CoO7Ta2 [C2/m, #12] by HSE06+D3 => theoretical lowest direct bandgap 2.88 eV, D_calc 7.15 g/cm³
bunsenite (NiO) by r2SCAN+U => D_calc 6.74 g/cm³, formation energy ΔE_cp relative to the most competing phases 30 meV/atom [experimental value: density = 6.72 g/cm³ (298 K)]
HfNSc2 [C2/m, #12] by DFT-r2SCAN (remark: the magnetic order is undecided) => largest atomic magnetic moment 0.50 μ_B, volume magnetization μ_0M 0.10 T, absolute DOS spin polarization at E_F 10 %, energetic preference for ferromagnetism over the lowest-lying alternative ordering 0.0 meV per magnetic atom
AlNb2O6 [P42/mnm], (110) surface by DFT-r2SCAN => ionization energy 5.07 eV
HfSiW [Pnma, #62], (112)-oriented surface by DFT-r2SCAN => work function 4.31 eV
O2SrY [P2_1/m, #11] by DFT-r2SCAN (remark: the magnetic order is undecided) => largest atomic magnetic moment 0.13 μ_B, volume magnetization μ_0M 0.00 T, absolute DOS spin polarization at E_F 8 %
CuSc3O5 [P21/m] by DFT-r2SCAN => heat of formation -3.23 eV atom⁻¹
O3OsTl [P6_3/mmc, #194] by DFT-r2SCAN => shear modulus G 51 GPa, Young modulus 133 GPa
CuMoO3 [C2/c, #15] by r2SCAN+rVV10 => heat of formation -1.62 eV atom⁻¹
HfNbFe3Rh [R3m] by DFT-r2SCAN => net magnetic moment μ 0.00 μB per atom
C3S2 [Cmce, #64] by r2SCAN+rVV10 => compression modulus 8 GPa
AgCMo6 [Cm, #8] by DFT-r2SCAN => D_calc 9.85 g/cm³, formation energy ΔE_cp relative to the most competing phases 61 meV/atom, energy of cohesion 5.52 eV atom⁻¹, DOS at E_F 0.54 per eV per atom
AlO2Pt3 [P-3m1, #164] by DFT-r2SCAN => D_calc 14.81 g/cm³, energy of cohesion 5.80 eV atom⁻¹, DOS at E_F 0.638 per eV per atom
Au2GeTa2 [P4/mbm, #127] by DFT-r2SCAN (remark: the magnetic order is undecided) => net magnetic moment μ 0.00 μB per atom
CrAgAl2 [P-3m1] by DFT-r2SCAN => volume 16.7 Å³/atom
Eu2Se5Y2 [Pbam, #55] by DFT-r2SCAN => D_calc 5.73 g/cm³, formation energy ΔE_cp relative to the most competing phases 21 meV/atom, energy of cohesion 5.05 eV atom⁻¹, DOS at E_F 0.17 per eV per atom
As4Fe3Ti [Pm, #6] by DFT-r2SCAN => shear modulus G 65 GPa, Young modulus 156 GPa
Ca4Si2Sr [P2_1/m, #11] by DFT-r2SCAN => heat of formation -0.44 eV atom⁻¹
GaNb2V [P4_2/mmc, #131] by DFT-r2SCAN => D_calc 7.78 g/cm³, formation energy ΔE_cp relative to the most competing phases 99 meV/atom, energy of cohesion 5.30 eV atom⁻¹, DOS at E_F 1.19 per eV per atom
SnGeC [P-1] by DFT-r2SCAN => net magnetic moment μ 0.00 μB per atom
AgZrO3 [Pc] by DFT-r2SCAN => D_calc 6.42 g/cm³, formation energy ΔE_cp relative to the most competing phases 47 meV/atom, energy of cohesion 5.68 eV atom⁻¹, DOS at E_F 0.14 per eV per atom
CuSi2W [P4/mmm, #123] by DFT-r2SCAN => heat of formation 0.07 eV atom⁻¹
Co3SiY [I4mm, #107] by DFT-r2SCAN => volume 14.7 Å³/atom
Mo3Te5 [R-3m, #166] by r2SCAN+rVV10 => heat of formation -0.26 eV atom⁻¹
InSn2As [R3m] by r2SCAN+rVV10 => shear modulus G 26 GPa, Young modulus 65 GPa
NaCl-type SSn by r2SCAN+rVV10 => shear modulus G 34 GPa, Young modulus 86 GPa [experimental value: SSn (Pnma): shear modulus = 23.11 GPa (polycrystal, 97% dense, ultrasonic speeds), Young's modulus = 39.6 GPa (ultrasonic pulse echo)]
Zr8CoNi5Pd3Pb8 [R3m] by DFT-PBEsol => theoretical band gap 0.00 eV
KMoO2(PO4) [Fddd] by DFT-HSE06 => theoretical lowest direct bandgap 4.42 eV
B2C2Mg [Pbcn, #60] by r2SCAN+rVV10 => compression modulus 166 GPa
O7OsSb2 [P2_1/c, #14] by r2SCAN+rVV10 => volume 11.2 Å³/atom
CdCuIrRuSc4 [P4/mmm, #123] by r2SCAN+rVV10 => D_calc 7.64 g/cm³, energy of cohesion 5.15 eV atom⁻¹, DOS at E_F 0.512 per eV per atom
F5PZn4 [P2, #3] by r2SCAN+rVV10 => theoretical band gap 1.03 eV